Computed values

HfSnSe2Te2, 2D form, +3% biaxial strain in its plane | PET-MAD-S 1.6 (machine-learned potential) | energy relative to the unstrained cell: 14.44 meV/atom | mean in-plane stress, positive in tension: 1.635 N/m
NaLaW2Se8 (I-4) | PET-OMat-S (machine-learned potential) | volume: 29 Å³/atom
BaYAgCuO5 (P4mm), -1% biaxial strain in the (001) plane | DFT (PBE) (remark: doubtful) | density of states within about 0.2 eV of the Fermi level: 0.458 states/eV per atom
HgZn7SeTe7 (Pm), +2% uniaxial strain along [001] | Stillinger-Weber (force field) | energy relative to the unstrained cell: 2.385 meV/atom | uniaxial stress, positive in tension: 1.374 GPa
wurtzite MnSe | DFT (PBE) (remark: not the ground state) | elastic constant C44: 11.98 GPa | largest spin moment on one atom: 4.391 μB | Poisson's ratio (Hill average): 0.381 | longitudinal speed of sound in a polycrystal: 4.002 km/s | transverse speed of sound in a polycrystal: 1.756 km/s | elastic Debye temperature: 198.7 K; vs measured: MnSe (cubic, Fm-3m): Debye temperature 360 K
Bi4AsO4I (C2/m) | r2SCAN meta-GGA | lattice constant a: 13.02 Å | lattice constant b: 3.916 Å | lattice constant c: 8.253 Å | density: 8.984 g/cm³ | mean distance to the nearest neighbour: 2.423 Å | β of the conventional cell: 104.6 °
cuprite Cu2O | DFT-LDA | lowest optical phonon at the zone centre (negative if imaginary): 58.32 cm⁻¹
YBaCuMnO5 (P4mm) | DFT (PBEsol) | density of states within about 0.2 eV of the Fermi level: 0.229 states/eV per atom | spin polarisation near the Fermi level: 67.13 % | largest spin moment on one atom: 3.294 μB
Al3PAs2 (P3m1) | DFT-LDA | mean electron mass: 0.32 m_e
cubic SrTiO3 (Pm-3m), at 6 GPa | rigid-ion Morse (force field) | volume: 12 Å³/atom; vs measured: SrTiO3 (Pm-3m) at ambient pressure: volume 11.91 Å³/atom (diffraction)
Li3Ge (Fm-3m) | revPBE+D3(BJ) | bulk modulus: 41 GPa
H2HgSnO4 (Pmc21), +2% biaxial strain in the (001) plane, other dimensions held | PBE+D3(BJ) | calculated band gap: 0.3 eV
AgYSe2 (P3m1) | SevenNet-l3i5 (machine-learned potential) | energy of formation: -1.1 eV/atom
CsCl-type CdLa (Pm-3m) | r2SCAN meta-GGA | calculated band gap: 0.0 eV
Ge5Si2C (P3m1), +3% uniaxial strain along [11-20] | DFT (PBEsol) | density of states within about 0.2 eV of the Fermi level: 0.082 states/eV per atom | energy relative to the unstrained cell: 6.880 meV/atom | uniaxial stress, positive in tension: 3.791 GPa
SnGeSi10 (Cm) | DFT (PBE) | volume: 22 Å³/atom
SnPtS2Se2, 2D form | DFT (PBEsol) | hole mass (harmonic mean over directions): 0.390 m_e
CoNi2RhAl4 (P4/mmm) | DFT-LDA | density of states within about 0.4 eV of the Fermi level: 0.550 states/eV per atom | spin polarisation near the Fermi level: -0.99 % | largest spin moment on one atom: 0.232 μB
cubic Sr2CaWO6, at 4 GPa | HSE06@PBE | calculated band gap: 4.7 eV; vs measured: Sr2CaWO6 (P21/c) at ambient pressure: band gap 3.6 eV (powder, diffuse reflectance)
W4As3Te2Br3 (Pm) | PET-MAD-S 1.6 (machine-learned potential) (remark: doubtful: it includes the strain energy of another functional's geometry) | energy of formation: 0.0 eV/atom
PtNiSi2 (P21/m), Pm order with 50% unlike pairs | DFT (PBEsol) | density of states within about 0.4 eV of the Fermi level: 0.320 states/eV per atom
MnAu2 (I4/mmm) | DFT (PBE) | volume: 17 Å³/atom
Pb2HfZrO6 (P4mm), +1.6% biaxial strain in the (110) plane, other dimensions held | DFT (PBE) | calculated band gap: 2.1 eV
LaNbN2Br2 (Pmm2) | rVV10 (remark: doubtful: it includes the strain energy of another functional's geometry) | energy of formation: -1.4 eV/atom
MgCdS2 (R3m), +3% biaxial strain in the (10-10) plane | DFT (PBEsol) | lattice constant c: 20.42 Å | density: 3.437 g/cm³ | mean distance to the nearest neighbour: 2.488 Å | shortest distance from Cd to its first shell of neighbours: 2.532 Å | longest distance from Cd to its first shell of neighbours: 2.554 Å | strain normal to the (10-10) plane: -3.253 %
Hf2GeO6 (Immm) | mBJ | mean electron mass: 0.74 m_e
SrHfSb2S2 (P4mm) | DFT (PBE) | lowest optical phonon at the zone centre (negative if imaginary): -104.4 cm⁻¹
HfZrNbN3 (P-3m1), +3% biaxial strain in the (0001) plane | DFT (PBEsol) | strain normal to the (0001) plane: -2.501 %
Sr2MoWO8 (I-4) | HSE06@PBE | calculated smallest direct gap: 5.741 eV
Ge4NBr4Cl, 2D form | DFT (PBEsol) | calculated band gap: 2.0 eV
SnPb3 (P3m1), at 1.5 GPa | DFT (PBE) (remark: doubtful) | density of states at the Fermi level: 0.205 states/eV per atom
FePdB2 (Pmc21), on the lattice of FeCoB2 | DFT-LDA (remark: doubtful) | density of states within about 0.2 eV of the Fermi level: 0.137 states/eV per atom